Simulation summary

Within r²SCAN+D3(BJ), PbLi3 (space group No. 225) (at 3 GPa) is found to have a volume per atom of 16.2 Å^3/atom. When PbLi3 (Fm-3m) at ambient pressure is measured, the volume is 18.69 Å³/atom (diffraction).
TiAuAl (space group F-43m) (on the lattice of HfAuAl) was studied in GGA-PBEsol, where its theoretical bandgap energy equals 0.62 eV.
Within GGA-PBEsol, HfZnNiAl (space group P63mc) is found to have a softest optical mode frequency at q = 0 (negative if unstable) of 95.24 cm-1, a phonon-limited in-plane resistivity ρab at 300 K of 47.66 micro-ohm cm, a phonon resistivity ρph parallel to c at T = 300 K of 52.44 micro-ohm cm, a dimensionless electron–phonon coupling λel-ph of 0.420 and an electron MFP at 300 K of 4.701 nm.
Al3Cu5 (space group No. 65) was studied in HSE (remark: doubtful: it includes the strain energy of another functional's geometry), where its formation energy per atom equals -0.22 eV per atom.
Within DFT-LDA, Ti2N2O (space group No. 139) (remark: without LO-TO splitting) is found to have a highest optical phonon frequency at Γ of 792 cm-1.
Within GGA-PBEsol, AlPt4Cd3 (space group No. 139) is found to have a DOS within ~0.2 eV of EF of 0.248 states/eV per atom, a polycrystalline shear modulus in the Voigt-Reuss-Hill approximation of 62.22 GPa, a VRH-averaged elastic modulus E of 167.1 GPa, a second-order elastic constant C11 of 234.9 GPa, a second-order elastic constant C12 of 146.4 GPa and a second-order elastic constant C13 of 146.3 GPa.
antiperovskite SnY3C was studied in r²SCAN, where its DOS within ~0.2 eV of EF equals 0.414 states/eV per atom.
Within r²SCAN+D3(BJ), carbon dioxide (space group No. 5) (-1% biaxial strain in the (001) plane) is found to have an average high-frequency dielectric constant of 2.695 and a direction-averaged n(0) of 1.642. When unstrained CO2 (cubic) is measured, the refractive index is 1.4 (at 589 nm, solid CO2).